Computed values

With DFT (PBEsol), we obtain for VTaMoMn [P42/mmc] a DOS near EF (about ±0.2 eV) of 0.665 states/eV per atom. With r2SCAN meta-GGA, we obtain for FeGeO3 [Cmcm] a density ρ of 6.246 g/cm³, a mean NN distance of 1.940 Å, an a of 2.826 Å, a lattice parameter b of 9.580 Å, a c-axis lattice parameter of 6.933 Å and an average Fe-site bond length (8 nearest neighbors) of 2.281 Å. With PET-OMAD-S (machine-learned potential), we obtain for CrV2MoN4 [P-3m1, No. 164] (+1% (0001) biaxial strain) an energy relative to the unstrained structure of 3.620 meV atom⁻¹ and an average in-plane stress (tensile positive) of 6.644 GPa. Calculations on Cs2LiNF6 [Fm-3m, No. 225] (at 6 gigapascals) with GLLB-SC (remark: doubtful) yield an orientationally averaged effective hole mass (harmonic average) of 5.991 m_0. Calculations on Sc5RuAu4 [P4/mmm, No. 123] with r2SCAN meta-GGA yield a density ρ of 9.858 g/cm³, a mean NN distance of 2.877 Å, an a of 3.313 Å, a c-axis lattice parameter of 17.09 Å and an average Ru-site bond length (8 nearest neighbors) of 2.797 Å. With HSE06 hybrid DFT, we obtain for BaSrLaBiO6 [Cm] (on the lattice of BaSrLaTaO6) a calculated minimum direct band gap of 4.167 eV and a median optical transition energy of 9.925 eV. With DFT (PBEsol), we obtain for Ba4Se3 [C2/m, No. 12] (in the unit cell of Sr4Se3) a calculated band-gap energy of 0.00 eV. Calculations on Pb4AsSbBr2 [P2/m, No. 10] with PET-OMat-S (machine-learned potential) yield a softest optical mode frequency at q = 0 (negative if unstable) of 20.43 cm^-1. With DFT (PBEsol), we obtain for Mo4Co2CuNi [Pmm2, No. 25] a DOS near EF (about ±0.4 eV) of 0.833 states/eV per atom. Calculations on FeNiF6 [R-3, No. 148] with MVS yield a maximum spin magnetic moment on a single atom of 4.008 μB. Calculations on CuCd2AlTe4 [I-42m, No. 121] with HSE06 hybrid DFT yield a me* of 0.12 m_0. With r2SCAN+D3(BJ), we obtain for C16H14IN3Te2 [P1, No. 1] a me* of 3.42 m_0. With DFT (PBEsol), we obtain for MgZrPdZn [F-43m] a DOS near EF (about ±0.2 eV) of 0.504 states/eV per atom, a mean Fermi velocity ⟨vF⟩ of 3.849 10⁵ m/s, a Hill shear modulus of 45.34 GPa, an aggregate Young's modulus Y (VRH) of 120.2 GPa, a C11 of 148.8 GPa and a C12 of 98.11 GPa. Calculations on Pb3SnS4 [C2/c, No. 15] with DFT-LDA (remark: doubtful: it includes the strain energy of another functional's geometry) yield an energy relative to the C2/m ordering with 42% unlike pairs of -0.237 meV atom⁻¹. With DFT (PBEsol), we obtain for Mg2LaTaO6 [C2/m, No. 12] an E_form of -2.92 eV/atom. Calculations on V10MnCuSi4 [I-42m] (at 20 GPa) with DFT (PBEsol) yield a mean atomic volume of 11.4 Å^3/atom. With r2SCAN+SOC, we obtain for Pd9AgBi2 [P4/mmm, No. 123] (at 2 gigapascals) a DOS near EF (about ±0.4 eV) of 0.607 states/eV per atom. Calculations on Al3BN4 [P-6m2] with HSE06 hybrid DFT yield a calculated minimum direct band gap of 3.485 eV. With MS0, we obtain for BaSr2CaS4 [Cmmm, No. 65] an orientationally averaged effective hole mass (harmonic average) of 0.609 m_0. Calculations on Cu6SiGe [Pmm2, No. 25] (uniaxial [100] strain of -1%) with LDA (VWN) yield a DOS near EF (about ±0.2 eV) of 0.272 states/eV per atom. As measured, BiNbO4 (P-1) has an optical gap of 3.36 eV (at an unstated temperature, by diffuse reflectance, on a polycrystal). With r2SCAN meta-GGA, we obtain for BiNbO4 [Cmc21] a calculated minimum direct band gap of 3.143 eV. Calculations on TaIrCo2 [Amm2, No. 38] with vdW-DF-C09 (remark: doubtful: it includes the strain energy of another functional's geometry) yield an E_form of -0.40 eV/atom. In experiments on PbHfO3 (Pbam), the volume is 14.12 Å³/atom (diffraction). With r2SCAN+rVV10, we obtain for cubic perovskite PbHfO3 a mean atomic volume of 13.9 Å^3/atom. With MACE-MPA-0 (machine-learned potential), we obtain for Hg2MgTe3 [I4/mmm] (remark: without LO-TO splitting) an ω_max(Γ) of 160 cm^-1. With MS0, we obtain for Au5Al [P4/mmm, No. 123] (-0.8% (001) biaxial strain) a mean atomic volume of 16.4 Å^3/atom. Calculations on PbSiCSn [Pmm2, No. 25] with r2SCAN meta-GGA yield an a of 3.314 Å, a lattice parameter b of 3.519 Å, a c-axis lattice parameter of 14.85 Å, a density ρ of 7.020 g/cm³ and a mean NN distance of 2.367 Å. With DFT (PBEsol), we obtain for Pb7S5Se2 [R-3m] a mean atomic volume of 26.4 Å^3/atom. Calculations on Bi2S2Se [R-3m, No. 166] with PET-OMat-S+D3(BJ) (machine-learned potential) yield a mean atomic volume of 26.6 Å^3/atom. With r2SCAN meta-GGA, we obtain for BaIr2Tl5 [Immm, No. 71] an a of 4.518 Å, a lattice parameter b of 7.925 Å, a c-axis lattice parameter of 11.73 Å, a density ρ of 12.21 g/cm³, a mean NN distance of 2.808 Å and a shortest Ir–neighbor distance in the first coordination shell of 2.613 Å. Calculations on TaW3Mo4Ru4Pt4 [Immm, No. 71] (-1.5% (001) biaxial strain) with r2SCAN meta-GGA yield a DOS near EF (about ±0.4 eV) of 0.604 states/eV per atom and an average in-plane stress (tensile positive) of -8.069 GPa. With r2SCAN meta-GGA, we obtain for Pd4SnSb [P4mm, No. 99] a DOS near EF (about ±0.2 eV) of 0.446 states/eV per atom. With PET-OMat-S (machine-learned potential), we obtain for Ru4CoPt3Al8 [I4/mmm, No. 139] a bulk modulus K of 191 GPa.